At the PBE level, Nb$_4$Pd$_3$P$_8$ in P$\bar{4}$m2 (at 12 gigapascals) shows an average DOS within approximately ±0.4 eV of the Fermi level of 0.399 states/eV per atom.
According to PBE, NbNO in I41md (at 4 GPa) has a volume change of -2.275 %.
At the MACE-MPA-0 (machine-learned potential) level, copper tungstate (CuWO$_4$) in P$\bar{1}$ shows a volume per atom of 12 Å3/atom. Experiment gives it a volume of 11.02 Å³/atom (diffraction).
According to LDA, W$_6$AlSiC$_4$ in P$\bar{6}$m2 (remark: doubtful: it includes the strain energy of another functional's geometry) has a heat of formation of 0.1 eV per atom.
At the PBE level, Si2CGe in P3m1 shows an average DOS within approximately ±0.2 eV of the Fermi level of 0.166 states/eV per atom.
According to PBE+U, Sr$_2$MnF$_6$ in Cmce has a max. atomic spin moment m$_s$ of 4.650 μ_B.
According to PBE, WC-type vanadium nitride in P$\bar{6}$m2 has a mean Fermi speed of 2.422 10⁵ m/s and a relative total energy (P63/mmc phase taken as zero) of -69.60 meV atom⁻¹.
At the LDA level, Bi2Se3 in Pnma (at 1.5 GPa) shows an electron effective mass of 0.35 m_0. In experiments on Bi2Se3 (trigonal, R-3m) at ambient pressure, the electron mass is 0.15 m_e (density-of-states).
According to MACE-MPA-0 (machine-learned potential), HfZr$_3$Ru$_2$N$_6$ in P$\bar{3}$m1 has a volume per atom of 12 Å3/atom.
At the HSE06 level, VSTe in P3m1 shows a magnetic moment per atom of 0.5 Bohr magnetons per atom.
At the PBE+D3(BJ) level, Sb$_2$SeTe$_2$ in R$\bar{3}$m (cell parameters taken from Ga$_2$SeTe$_2$) (remark: doubtful) shows an average DOS within approximately ±0.2 eV of the Fermi level of 0.054 states/eV per atom.
At the HSE06@PBE level, HfGeSiSe$_6$ in P2 shows a calculated band gap of 1.5 eV.